DFT results

compound & space group & case & method & remark & result & experiment \\
\hline
trigonal MoSiO$_{2}$ & P3m1 & - & HSE & - & computed bandgap 0.00 eV & - \\
orthorhombic PbPt$_{6}$Ta & Amm2 & +1% equibiaxial strain in (100), other strain components zero & EAM (force field) & doubtful: it relaxed to a cell whose proportions differ from the given one's by over 8% & mean biaxial stress (tension positive) 2.210 GPa & - \\
monoclinic Pt$_{3}$Pd$_{9}$Hf$_{2}$Sc$_{2}$ & Cm & - & r2SCAN-L & doubtful: it includes the strain energy of another functional's geometry & configurational energy (I4/mmm ordering taken as zero) 1.621 meV atom⁻¹ & - \\
rhombohedral NiSrH$_{6}$ & R$\bar{3}$m & - & WC & - & E$_{f}$ -0.32 eV atom⁻¹ & - \\
cubic GaNiIrCd & F$\bar{4}$3m & - & r2SCAN-L & - & D(E) averaged from about 0.2 eV below to about 0.2 eV above E$_{F}$ 0.519 states/eV per atom; average Fermi velocity 4.860 10⁵ m/s & - \\
Ni5Ga3 & Cmmm & - & HSE12s & - & V/N 11.5 Å3/atom & volume 11.92 Å³/atom (diffraction) \\
hexagonal GaZnAg$_{6}$ & P$\bar{6}$m2 & - & HSE & - & computed bandgap 0.00 eV & - \\
cubic RhFeMnGe & F$\bar{4}$3m & - & LDA & - & element-resolved orbital moment for the most magnetic element 0.038 Bohr magnetons & - \\
monoclinic Ni$_{4}$Ir$_{3}$Hf$_{2}$ & C2/m & - & optPBE-vdW & - & D(E) averaged from about 0.2 eV below to about 0.2 eV above E$_{F}$ 0.923 states/eV per atom & - \\
orthorhombic SnAg$_{2}$Se$_{2}$Te & Cmc2$_{1}$ & under an applied pressure of 1.5 GPa & MACE-MPA-0 (machine-learned potential) & - & V/N 29.4 Å3/atom & - \\
Ca3SiO & Imma & -3% biaxial strain in the (010) plane & MACE-MPA-0 (machine-learned potential) & - & strain energy 15.47 meV atom⁻¹; mean biaxial stress (tension positive) -4.048 GPa & - \\
orthorhombic CuMn$_{5}$Ge$_{2}$ & Amm2 & under uniaxial strain of -3% in the [010] direction & GGA-PBEsol & - & magnetic moment per atom 1.01 μ_B/atom & - \\
cubic Zn$_{6}$NAsBi$_{2}$ & Fm$\bar{3}$m & - & vdW-DF2 & - & E$_{f}$ 0.27 eV atom⁻¹ & - \\
InMn2Rh3 & P4/mmm & +0.8% uniaxial strain along [001] & BLYP & - & magnetic moment per atom 1.38 μ_B/atom & - \\
InSbS2 & R3m & +0.75% biaxial strain in the (0001) plane & r2SCAN-L & - & computed lowest direct band-gap energy E$_{dir}$ 0.711 eV & - \\
tetragonal tristrontium aluminate (Sr$_{3}$Al$_{2}$O$_{6}$) & I4/mmm & - & PBEsol+D3(BJ) & - & directionally averaged hole effective mass (harmonic mean) 1.046 m₀ & - \\
monoclinic SnRh & C2/m & - & GGA-PBEsol & - & V/N 17.0 Å3/atom & SnRh (P213): volume 16.92 Å³/atom (diffraction) \\
Ba2La2O5 & P21/c & +1.5% biaxial strain in the (001) plane, other dimensions held & HSE & - & computed bandgap 5.22 eV & - \\
cubic InFeCe$_{3}$ & Pm$\bar{3}$m & - & PET-OMat-S (machine-learned potential) & - & lowest Γ-point phonon frequency excluding acoustic modes (imaginary reported as negative) 50.87 cm⁻¹ & - \\
hexagonal Zn$_{4}$AgSc & P6$_{3}$mc & - & HISS & - & D(E) averaged from about 0.4 eV below to about 0.4 eV above E$_{F}$ 0.375 states/eV per atom & - \\
orthorhombic Pd$_{7}$Rh$_{2}$ & Fmmm & - & LDA & doubtful: the smearing may have much effect on the result & magnetic moment per atom 0.00 μ_B/atom & - \\
trigonal AlCo$_{8}$Ti$_{3}$ & P3m1 & - & GGA-PBEsol & - & E$_{f}$ -0.36 eV atom⁻¹ & - \\
monoclinic InBiSb$_{2}$Te$_{6}$ & C2 & Imm2-type order, 42% pairs of dissimilar atoms & TM & doubtful: it includes the strain energy of another functional's geometry & energy relative to the Imm2 ordering with 67% unlike pairs -3.749 meV atom⁻¹ & - \\
orthorhombic SnAuYS$_{3}$ & Cmcm & +1.5% isotropic strain within the (001) plane & r²SCAN & - & longest center-to-vertex distance in the Au coordination polyhedron 2.324 angstrom; strain along the (001) plane normal -0.570 % & - \\